* Ba2SrSi6 (barium strontium silicide) (space group #12): MACE-MPA-0 (machine-learned potential) average volume per atom 24.8 Å^3/atom
* Gd2LuScO6 (space group P21/c): SevenNet-l3i5 (machine-learned potential) average volume per atom 13.3 Å^3/atom
* K2Cd2O3 (potassium cadmium oxide) (space group #14): PBE+D3(BJ) average volume per atom 18.5 Å^3/atom [measured: volume 18.24 Å³/atom (diffraction)]
* SnGe3 (space group P3m1): PET-OMat-S (machine-learned potential) average volume per atom 27.1 Å^3/atom
* A15 Nb3Ga (space group Pm-3n): r2SCAN meta-GGA average volume per atom 17.2 Å^3/atom [measured: volume 17.21 Å³/atom (diffraction)]
* φ-AgIn2 (space group I4/mcm): PET-MAD-S 1.6 (machine-learned potential) average volume per atom 22.5 Å^3/atom [measured: volume 22.17 Å³/atom (diffraction)]
* Ga3InAl2AsN5 (space group #143): GGA-PBEsol average volume per atom 13.1 Å^3/atom
* ZnSe (zinc selenide) (space group #119): BLYP average volume per atom 25.3 Å^3/atom [measured: ZnSe (F-43m): volume 22.76 Å³/atom (diffraction)]
* Pb3SnO4 (lead tin oxide) (space group #6): rev-vdW-DF2 average volume per atom 19.2 Å^3/atom
* spinel Ga2MgO4: GFN1-xTB (tight binding) average volume per atom 11.0 Å^3/atom
* LiSbSe2 (space group #11): PET-OMat-S+D3(BJ) (machine-learned potential) (remark: doubtful) average volume per atom 22.7 Å^3/atom
* ordered InSb0.3P0.1As0.6 (space group #1): GGA-PBEsol average volume per atom 29.8 Å^3/atom